Calculated properties

[SevenNet-l3i5 (machine-learned potential)] CoSi in Pnma (remark: without LO-TO splitting): highest Γ-point phonon frequency = 418 cm-1 [experiment: CoSi (B20 cubic, P213): highest zone-centre phonon 423.4 cm⁻¹ (single crystal, 40 K, inelastic neutron scattering)]
[r2SCAN] Ba2AgAu4Sb3 in P-4m2 (remark: without LO-TO splitting): highest Γ-point phonon frequency = 157 cm-1
[PBEsol] Sc2NbZn in P4/mmm, biaxially strained by -1.2% in the (100) plane (remark: without LO-TO splitting): highest Γ-point phonon frequency = 235 cm-1
[r²SCAN+D3(BJ)] α-lithium oxide, strained +4.5% in shear between [001] and [110] (remark: without LO-TO splitting): highest Γ-point phonon frequency = 572 cm-1 [experiment: unstrained Li2O (antifluorite, Fm-3m): highest zone-centre phonon 520 cm⁻¹ (powder, Raman spectroscopy)]
[optPBE-vdW] CoNi2Cu in P4/mmm (remark: without LO-TO splitting): highest Γ-point phonon frequency = 276 cm-1
[PBEsol] Pt3AuAl8 in Pm-3m (remark: without LO-TO splitting): highest Γ-point phonon frequency = 330 cm-1
[PET-OMAD-S (machine-learned potential)] YCuAu2 in P4/mmm (remark: without LO-TO splitting): highest Γ-point phonon frequency = 176 cm-1
[PBEsol] BaScSe2F in P4/mmm (remark: without LO-TO splitting): highest Γ-point phonon frequency = 369 cm-1
[SevenNet-l3i5 (machine-learned potential)] PtGaAl2 in Cmcm (remark: without LO-TO splitting): highest Γ-point phonon frequency = 329 cm-1
[r²SCAN+D3(BJ)] NaLi2AcP2 in P-3m1, biaxially strained by -4.5% in the (0001) plane (remark: without LO-TO splitting): highest Γ-point phonon frequency = 443 cm-1
[MACE-MPA-0 (machine-learned potential)] BaLa2O2 in I4/mmm, keeping the BaY2O2 lattice (remark: without LO-TO splitting): highest Γ-point phonon frequency = 390 cm-1
[PBEsol] MgZnSe2 in I-42d (remark: without LO-TO splitting): highest Γ-point phonon frequency = 291 cm-1
[rigid-ion Morse (force field)] ZnZrO3 in R3c (remark: without LO-TO splitting): highest Γ-point phonon frequency = 866 cm-1
[PBEsol] Ni3Pb in P63/mmc (remark: without LO-TO splitting): highest Γ-point phonon frequency = 251 cm-1
[PET-MAD-S 1.6 (machine-learned potential)] CaGeF6 in R-3 (remark: without LO-TO splitting): highest Γ-point phonon frequency = 637 cm-1
[r²SCAN+rVV10] AlB2N3 in Cm, under 5 GPa (remark: without LO-TO splitting): highest Γ-point phonon frequency = 1339 cm-1
[r2SCAN] Al5N2As3 in R3m, under 3 GPa (remark: without LO-TO splitting): highest Γ-point phonon frequency = 732 cm-1
[r2SCAN] CaWO4 in I41/a (remark: without LO-TO splitting): highest Γ-point phonon frequency = 926 cm-1 [experiment: highest zone-centre phonon 911 cm⁻¹ (room-temperature Raman scattering)]
[r2SCAN] NbAu5 in Cmmm, -2.4% [001] uniaxial strain, lateral dimensions fixed (remark: without LO-TO splitting): highest Γ-point phonon frequency = 176 cm-1
[r2SCAN] BaSr3Hf4O12 in P4/mmm (remark: without LO-TO splitting): highest Γ-point phonon frequency = 805 cm-1
[PBEsol] Ga4B2PSb5 in P3m1 (remark: without LO-TO splitting): highest Γ-point phonon frequency = 566 cm-1
[MACE-MPA-0 (machine-learned potential)] L12 VRh3, +1.5% [111] uniaxial strain, lateral dimensions fixed (remark: without LO-TO splitting): highest Γ-point phonon frequency = 201 cm-1
[PBEsol] FeIr7 in Fm-3m (remark: not the ground state; without LO-TO splitting): highest Γ-point phonon frequency = 213 cm-1
[PBEsol] Pt8NiPd in P4/m, biaxially strained by -0.8% in the (001) plane (remark: without LO-TO splitting): highest Γ-point phonon frequency = 206 cm-1
[PBEsol] HfTa2NbC4 in Pmm2 (remark: without LO-TO splitting): highest Γ-point phonon frequency = 677 cm-1
[r2SCAN] Ti3InN in Pm-3m (remark: without LO-TO splitting): highest Γ-point phonon frequency = 580 cm-1
[HSE06] magnesium sesquicarbide (Mg2C3) in C2/m (remark: without LO-TO splitting): highest Γ-point phonon frequency = 1744 cm-1
[r2SCAN] BeZn2STe2 in P63mc, biaxially strained by +3% in the (11-20) plane (remark: without LO-TO splitting): highest Γ-point phonon frequency = 546 cm-1
[HSE06] Y4CuZn in P4/mmm, keeping the Y4AgZn lattice (remark: without LO-TO splitting): highest Γ-point phonon frequency = 147 cm-1
[r2SCAN] NiAuBi2 in P-3m1, on the lattice of NiAuSn2 (remark: doubtful: differences from other cells or methods may come from unequal k-meshes, smearings or other settings; without LO-TO splitting): highest Γ-point phonon frequency = 220 cm-1
[PBEsol] Y2Ni2Te in P-6m2, biaxially strained by -1% in the (0001) plane (remark: without LO-TO splitting): highest Γ-point phonon frequency = 276 cm-1
[PET-OMat-S (machine-learned potential)] nickel germanate (Ni2GeO4) in Fd-3m (remark: without LO-TO splitting): highest Γ-point phonon frequency = 703 cm-1